When Al6MnGe2 (P-62m) is calculated with r2SCAN, the formation energy is 0.02 eV/atom.

When Sn8AuPt3 (R-3) is calculated with PBEsol, the formation energy is -0.34 eV/atom.

When Pb2HfSrO6 (F-43m) is calculated with HSE06, the formation energy is -2.07 eV/atom.

We ran LAK on PbTlBr3 (R-3c) (remark: doubtful: it includes the strain energy of another functional's geometry) and found that its formation energy is -1.24 eV/atom.

When HgZn4S2Te3 (Cm) is calculated with WC (remark: doubtful: it includes the strain energy of another functional's geometry), the formation energy is -0.39 eV/atom.

We ran rev-vdW-DF2 on TiZrSnS6 (R-3) (R-3 order with 100% unlike pairs) and found that its formation energy is -1.16 eV/atom.

We ran rev-vdW-DF2 on HfSiC2 (Pmm2) and found that its formation energy is 0.39 eV/atom.

When RuTa8 (I4/mmm) is calculated with PBEsol, the formation energy is -0.13 eV/atom.

When C6H5IN2 (P-1) is calculated with PET-MAD-S 1.6+D3(BJ) (machine-learned potential), the formation energy is -0.02 eV/atom.

We ran MACE-MPA-0 (machine-learned potential) on Ti4CoAu3 (P4/mmm) and found that its formation energy is -0.35 eV/atom.

We ran SCAN+rVV10 on PbFe5 (Cmmm) (remark: doubtful: it includes the strain energy of another functional's geometry) and found that its formation energy is 0.23 eV/atom.

When SrZnF4 (I41/a) is calculated with PBEsol, the formation energy is -3.10 eV/atom.

We ran r2SCAN+rVV10 on SiSb4Se7 (P-3m1) and found that its formation energy is -0.21 eV/atom.

We ran r2SCAN on In4Pd2CaSrSi2 (C2) and found that its formation energy is -0.50 eV/atom.

When Al3CuAs2Se2 (P-4m2) is calculated with r2SCAN, the formation energy is -0.69 eV/atom.

When Ag2PtTi (P21/m) is calculated with HSE06 (remark: doubtful: it includes the strain energy of another functional's geometry), the formation energy is -0.35 eV/atom.

We ran LDA on In2BiP (P-4m2) and found that its formation energy is 0.00 eV/atom.

When Ta2SnS6 (P1) (P1 order) is calculated with SevenNet-l3i5 (machine-learned potential) (remark: doubtful: it includes the strain energy of another functional's geometry), the formation energy is -0.74 eV/atom.

We ran SevenNet-0+D3(BJ) (machine-learned potential) on CClN (R3m) and found that its formation energy is 0.23 eV/atom.

When HfSn2H8 (C2/m) is calculated with rev-vdW-DF2, the formation energy is 0.21 eV/atom.

We ran PBEsol on Bi2O5 (C2/c) and found that its formation energy is -0.66 eV/atom.

When MgTe (P63mc) is measured, the formation enthalpy is -208 kJ/mol, or -1.08 eV/atom (powder, tabulated experimental enthalpy). We ran RPA@r2SCAN on MgTe (F-43m) and found that its formation energy is -1.11 eV/atom.

When Ag2SbAsSe4 (Imma) is calculated with HSE06 (remark: doubtful: it includes the strain energy of another functional's geometry), the formation energy is -0.12 eV/atom.

We ran r2SCAN on Zn2Pb4S3Se3 (C2/m) and found that its formation energy is -0.60 eV/atom.

As measured, SnS (Pnma) has a formation enthalpy of -100 kJ/mol, or -0.5182 eV/atom (298 K). When SnS (P4/nmm) (Cmca starting structure) is calculated with rev-vdW-DF2, the formation energy is -0.47 eV/atom.

When GaCaGe (P63/mmc) is calculated with r2SCAN, the formation energy is -0.62 eV/atom.

When SnS2O6 (P-3m1) is calculated with r2SCAN+D3(BJ), the formation energy is -1.36 eV/atom.

When SNAS (Sr3Al3Si2NbO14) is calculated with HSE06 (remark: doubtful: it includes the strain energy of another functional's geometry), the formation energy is -3.18 eV/atom.

We ran r2SCAN on In2AlMnSr (P4/mmm) (remark: not the ground state; doubtful) and found that its formation energy is -0.07 eV/atom.

When Ga3PtFe2 (P4/mmm) is calculated with SevenNet-0 (machine-learned potential), the formation energy is -0.30 eV/atom.

When SnBa5 (P4/mmm) is calculated with r2SCAN, the formation energy is -0.24 eV/atom.

We ran PET-OMat-S (machine-learned potential) on ZrFe2Si2 (I4/mmm) and found that its formation energy is -0.66 eV/atom.